Calculated properties

Within r²SCAN, the (100) facet of γ-P3N5 [Imm2] (thickness t = 5.2 Å) is found to have an ionization energy of 5.83 eV.
A sheet of monoclinic HfS3 (hafnium sulfide) [P2_1/m] (layer number N = 1) was studied in r²SCAN, where its ionization energy equals 6.20 eV.
Within PBEsol, the (11-20) facet of trigonal Ga3P2As [P3m1] (thickness t = 5.9 Å) is found to have an ionization energy of 5.33 eV.
Within r²SCAN, a neutral Se antisite on the Ge site in a sheet of GeSb2Se4 (periodic cell with 28 atoms) (remark: doubtful) is found to have an ionization energy of 4.77 eV.
A sheet of molysite (FeCl3) [R-3] (1 layer) was studied in LDA (remark: not the ground state), where its ionization energy equals 7.08 eV.
Within PBEsol, the (10-10) facet of wurtzite ZnO (thickness t = 8.4 Å) is found to have an ionization energy of 5.85 eV. When it is measured, the ionisation energy is 8 eV ((10-10) face).
Within PBEsol, the (11-20) facet of trigonal Si3CGe2 [P3m1] (thickness t = 3.6 Å) is found to have an ionization energy of 4.94 eV.
Within PBE, the (100) surface of ZrO2 [P42/nmc] (9.1 Å film) is found to have an ionization energy of 5.06 eV.
Within PBE, the (010) facet of orthorhombic Ta2O5 (tantalum oxide) [Cmmm] (thickness t = 6.6 Å) is found to have an ionization energy of 5.62 eV.
A sheet of trigonal AsI3 [P-31m] (4-layer stack) was studied in HSE06+D3(BJ), where its ionization energy equals 6.55 eV.
A sheet of monoclinic ordered W0.5Mo0.5Te2 [C2/m] (layer number N = 1) was studied in HSE06@PBE, where its ionization energy equals 4.87 eV.
Within PBEsol, the (10-10) facet of trigonal ScInGa2O6 (scandium indium gallium oxide) [P-3m1] (thickness t = 8.6 Å) is found to have an ionization energy of 6.38 eV.
A sheet of 2H-SnS2 [P-3m1] (2 layers) was studied in HSE06, where its ionization energy equals 7.32 eV. Measurements on SnS2 (P-3m1) find an ionisation energy of 6.54 eV.
The (110) facet of theta-Al2O3 (thickness t = 11.4 Å) was studied in vdW-DF-cx, where its ionization energy equals 6.58 eV.
A sheet of monoclinic BiSbTe3 [C2/m] (layer number N = 1) was studied in vdW-DF-C09, where its ionization energy equals 5.21 eV.
The (110) surface of rock-salt MgSe [Fm-3m] (9.7 Å film) was studied in PBEsol, where its ionization energy equals 4.91 eV.
The (10-10) facet of hexagonal intermetallic NaBaBi [P-62m] (thickness t = 14.8 Å) was studied in PBEsol, where its ionization energy equals 2.75 eV.
A sheet of monoclinic BiSb3Se3Te3 [Cm] (2-layer stack) was studied in rev-vdW-DF2, where its ionization energy equals 5.20 eV.
The (010) facet of orthorhombic LuScAlN3 (lutetium scandium aluminum nitride) [Imm2] (thickness t = 6.8 Å) was studied in PBE, where its ionization energy equals 3.58 eV.
Within PBE, the (100) facet of tetragonal ordered Cd0.2Zn0.8Se [I-4m2] (thickness t = 8.1 Å) is found to have an ionization energy of 5.68 eV.
Within HSE06@PBE, a sheet of monoclinic WMoS2Se2 [Cm] (2-layer stack) (remark: doubtful) is found to have an ionization energy of 5.32 eV.
The (11-20) surface of AgCrS2 [R3m] (6.9 Å film) was studied in PBEsol, where its ionization energy equals 4.81 eV.
The (11-20) surface of AgGaO2 [P3m1] (4.6 Å film) was studied in LDA, where its ionization energy equals 6.35 eV.
Within LDA, the (11-20) facet of rhombohedral ordered Cd0.5Zn0.5Se [R3m] (thickness t = 8.1 Å) is found to have an ionization energy of 5.87 eV.
The (0001) surface of GaAlO3 [R-3] (17.9 Å film) was studied in PBE0@PBE, where its ionization energy equals 8.22 eV.
A sheet of CrOCl was studied in PBEsol, where its ionization energy equals 5.52 eV.
A sheet of In2O2ClBr [Pmm2] (2 layers) was studied in LDA (remark: doubtful), where its ionization energy equals 7.38 eV.
Within revPBE+D3, a (110) film of AlAs (about 14 Å thick, with Sb for the outermost As) is found to have an ionization energy of 4.47 eV.
A sheet of Cu2WP2Cl2 was studied in PBE (remark: doubtful), where its ionization energy equals 4.53 eV.
Within LDA, the (110) facet of zinc-blende GaP [F-43m] (thickness t = 3.8 Å) is found to have an ionization energy of 5.72 eV. Experimentally, it has an ionisation energy of 6.01 eV ((110) face).
A (010) film of Si2N2O (≈8 Å thick, N → Sb substitution at the outermost N sites) was studied in PBE, where its ionization energy equals 4.13 eV.
Within r2SCAN+rVV10, a sheet of 3R-WS2 [R3m] (1 layer) is found to have an ionization energy of 5.89 eV. Measurements on WS2 (R3m) find an ionisation energy of 5.74 eV (film, 1 layer).